{"formula": "orthorhombic Ta3VCo2", "sg": "Fmm2", "case": "under uniaxial strain of +1.5% in the [001] direction", "xc": "HSE", "calculated band gap [eV]": 0.0}
{"formula": "Hf6CO2", "sg": "P-31m", "xc": "r²SCAN", "bulk modulus [GPa]": 180}
{"formula": "tetragonal Rb3NbO4", "sg": "I-42m", "xc": "SevenNet-l3i5 (machine-learned potential)", "bulk modulus [GPa]": 30}
{"formula": "Ba2IrAl", "sg": "R3m", "xc": "GGA-PBEsol", "density of states within about 0.2 eV of the Fermi level [states/eV per atom]": 0.978, "mean Fermi velocity [10⁵ m/s]": 2.357}
{"formula": "Fe", "sg": "Fm-3m", "case": "spins up-up-down-down", "measured": "Fe (Im-3m): volume 11.70 Å³/atom (8 K, diffraction)", "xc": "GGA-PBEsol", "volume [Å³/atom]": 10}
{"formula": "triclinic C12H10N2Te2", "sg": "P1", "case": "P = 1.5 GPa", "xc": "PET-OMAD-S+D3(BJ) (machine-learned potential)", "lowest optical phonon at the zone centre (negative if imaginary) [cm⁻¹]": 58.23}
{"formula": "orthorhombic CBrN", "sg": "Pmmn", "measured": "formation enthalpy 32.5 kcal/mol (298 K, alkaline hydrolysis calorimetry)", "xc": "vdW-DF3-opt1", "formation energy [eV/atom]": 0.4}
{"formula": "orthorhombic CoNi3Cu4", "sg": "Cmm2", "xc": "LDA", "density of states within about 0.2 eV of the Fermi level [states/eV per atom]": 1.196, "spin polarisation near the Fermi level [%]": -63.21, "largest spin moment on one atom [μB]": 1.477}
{"formula": "CaAsO3", "sg": "R-3", "xc": "r²SCAN", "onset of strong absorption (10 per μm) [eV]": 2.422, "reflectance at 589 nm [%]": 22.53, "refractive index at 589 nm": 2.807, "extinction coefficient at 589 nm": 0.003, "refractive index at 193 nm": 2.423, "extinction coefficient at 193 nm": 0.684}
{"formula": "tetragonal TaRhPtZn", "sg": "I-4m2", "xc": "GGA-PBEsol", "volume [Å³/atom]": 15}
{"formula": "MnPd2PtNi4", "sg": "P4/mmm", "xc": "LDA", "magnetic moment [μB/atom]": 0.7}
{"formula": "HfV2Te4", "sg": "C2/m", "xc": "PET-OMat-S (machine-learned potential)", "remark": "not the ground state", "volume [Å³/atom]": 26}
{"formula": "K2PdH6", "sg": "Fm-3m", "xc": "PET-MAD-S 1.6 (machine-learned potential)", "volume [Å³/atom]": 15}
{"formula": "NbVS4", "sg": "C2/m", "xc": "vdW-DF2", "magnetic moment [μB/atom]": 0.3}
{"formula": "cubic Pt7Co", "sg": "Fm-3m", "xc": "GGA-PBEsol", "remark": "without LO-TO splitting", "highest zone-center phonon [cm-1]": 211}
{"formula": "monoclinic TaCo2B", "sg": "P21/c", "xc": "r²SCAN", "elastic Debye temperature [K]": 524.1}